Computed values

When a dilute solid solution of zirconium in copper held at 244 °C and −1.5 GPa is calculated with DFT-PBEsol (remark: positive pressure is hydrostatic tension), the binding energy between a solute atom and a vacancy is 0.366 eV and the solute relaxation volume is 11.3 Å^3.

We ran DFT-r2SCAN on tetragonal LiGdOSe (P4/nmm) and found that its calculated VBM–CBM gap is 3.2 eV.

We ran DFT-r2SCAN on monoclinic Ca2RhSi2 (C2/m) and found that its net spin moment is 0.0 μ_B/atom.

We ran our DFT code (PBEsol) on Si: silicon with 2 Cu and 1 Si added, structure 7215b7 and found that its energy relative to the starting structure is -0.15 eV.

When orthorhombic RhCu4Zn (Cmmm) is calculated with DFT-PBE, the V/N is 13 Å^3/atom.

We ran r2SCAN+rVV10 on a (100)-oriented cubic inverse perovskite Ca3SiO surface and found that its surface energy σ is 1.2 J/m².

When tetragonal Ca2BeGe2O7 (P-421m) is calculated with DFT-r2SCAN, the ΔHf is -2.6 eV/atom.

When the (10-17) surface of Ac2AsTe (R-3m) is calculated with DFT-r2SCAN, the surface energy σ is 0.8 J/m².

Experimentally, BPS4 (I222) has a density of 2.12 g/cm³ (α, orthorhombic, calculated from measured lattice parameters, X-ray). We ran r2SCAN+rVV10 on orthorhombic boron thiophosphate (BPS4) (I222) and found that its theoretical density is 2.17 g/cm3 and its cohesion energy is 4.05 eV/atom.

When hexagonal TmCuSi (P63/mmc) is calculated with DFT-r2SCAN, the ΔHf is -0.7 eV/atom.

When the MoC-gated HfO2/SiO2 stack (t_HfO2 = 2.9 nm, t_SiO2 = 0.4 nm) with 1 cap-plane Al and 2 contact-plane Ir atoms is calculated with drift-diffusion with the PBEsol/HSE06 barrier, the threshold voltage is 0.204 V and the channel charge Qch/q is 8.13 10¹²/cm².

When BP (F-43m) is measured, the volume is 11.77 Å³/atom (diffraction). When hexagonal boron monophosphide (BP) (P63mc) is calculated with DFT-r2SCAN, the V/N is 12 Å^3/atom.

We ran r2SCAN+rVV10 on Li3SrAlS4 (P21/m) and found that its theoretical density is 2.28 g/cm3, its signed distance to the hull of all other phases (positive above) is 68 meV/atom and its cohesion energy is 4.18 eV/atom.

When As-doped Al18Ga18N36 is calculated with VASP (PBE+U), the transition level referenced to the VBM is 0.4437 eV, the hole capture barrier is 0.0138 eV, the DLTS peak position is 207 K and the electron radiative capture coefficient is 9.53 10⁻¹³ cm³/s.

When tetragonal TbScCl6 (P42nm) is calculated with r2SCAN+rVV10, the theoretical density is 3.23 g/cm3 and the signed distance to the hull of all other phases (positive above) is 40 meV/atom.

When Ba6Ta2O11 (Fm-3m) is measured, the density is 6.906 g/cm³ (X-ray). We ran DFT-r2SCAN on monoclinic Ba6Ta2O11 (Cm) and found that its theoretical density is 6.62 g/cm3 and its cohesion energy is 6.23 eV/atom.

When tetragonal NaTlF4 (I41/amd) (element: F, temperature: 800, vacancies: 0) is calculated with PET-MAD, by classical dynamics, the base-10 logarithm of the tracer self-diffusion coefficient of fluorine (or an upper bound on it) in the perfect lattice at 800 K, from molecular dynamics with a universal machine-learning potential is -5.87 cm²/s, the universal-MLIP MD log₁₀(σ) for F ion conduction in the defect-free lattice at T = 800 K (value or upper bound) is -0.46 S/cm and the activation energy for F diffusion in the perfect crystal from MD with a universal potential is 0.73 eV.

We ran VASP (PBEsol with hybrid band edges) on GaSb doped to 10^18.82 cm⁻³ with zinc and grown at 400 °C with the anion chemical potential a fraction 1 of the way from the anion-poor to the anion-rich limit and found that its log10 hole carrier concentration (cm-3) is 18.82, its log10 of the solubility limit in cm⁻³ is 20.21 and its supersaturation Δμ is -0.490 eV.

We ran r2SCAN+rVV10 on orthorhombic CsTlF2 (Pmmn) and found that its ΔHf is -2.4 eV/atom.

When tetragonal Y2PoO2 (I4/mmm) is calculated with DFT-HSE06, the V/N is 20 Å^3/atom.

We ran DFT-r2SCAN on monoclinic U2Co2Ga10H (Cm) (no spin) and found that its theoretical density is 9.07 g/cm3, its cohesion energy is 3.67 eV/atom and its Fermi-level density of states is 0.514 per eV per atom.

When BSe (R-3m) is calculated with r2SCAN+D4, the net spin moment is 0.0 μ_B/atom.

We ran DFT-HSE06 on rhombohedral SrCd2Br6 (R-3) and found that its calculated direct gap Eg^dir is 4.25 eV.

We ran rVV10 on scheelite lithium yttrium fluoride and found that its net spin moment is 0.0 μ_B/atom.